Calculated properties

Crystal, Symmetry, Case, measured, Method, Result
lutetium cobaltite perovskite, -, pH: 7, -, "a Pourbaix diagram (r2SCAN+U, with tabulated energies of ions and oxides)", "ΔG_pbx (pH 7, 1.23 V) 0.10 eV per atom; proportion of atoms other than O and H forming aqueous or gaseous species at 1.23 V and pH 7 50 %; volume ratio of oxygen-containing solid products to the parent phase at pH 7 and 1.23 V 0.6"
ZnNaGeF₇, Ima2, -, -, HSE06, calculated smallest valence-to-conduction band separation at the same k-point 6.92 eV; ρ 3.42 g/cc; decomposition energy (negative if stable) 14 meV atom⁻¹
ilmenite-type MnNiO₃, -, -, "saturation moment per atom 0.088 μB (298 K, room temperature, not ground state)", r2SCAN+U+rVV10, net magnetization 0.20 Bohr magnetons per atom
FeCN₂ (iron carbodiimide), P6₃/mmc, -, -, PBE, maximum on-site magnetic moment 3.13 μ_B; μ_0M 0.00 T; absolute spin polarisation at the Fermi level 0.0 %; min(E_non-FM) − E_FM -177 meV per magnetic atom
CuMn2O4, Imma, -, CuMn2O4 (Fd-3m): volume 10.25 Å³/atom (diffraction), r2SCAN, cell volume per atom 10.3 Å3/atom
Al₃IrZr₂, R3̄m, -, -, r2SCAN, formation energy from the elements -0.83 eV per atom
CuFeF6, R-3, element: Li, -, r2SCAN+U, average Li insertion potential 4.90 V; Li intercalation capacity 112 mAh/g
CdPt₂Sc, Fm3̄m, -, -, r2SCAN, ρ 13.13 g/cc; E_coh 5.02 eV per atom; D(E_F) 0.44 per eV per atom
SnGdLi, F4̄3m, -, -, PBE, maximum on-site magnetic moment 6.96 μ_B; μ_0M 0.00 T; absolute spin polarisation at the Fermi level 0.0 %; min(E_non-FM) − E_FM -3 meV per magnetic atom
Pd₂KAs, R3̄m, -, -, r2SCAN, net magnetization 0.00 Bohr magnetons per atom
MnKHO, Cmce, -, -, r2SCAN+rVV10, cell volume per atom 15.5 Å3/atom
ZnSr₂N₂, I4/mmm, -, -, r2SCAN, net magnetization 0.00 Bohr magnetons per atom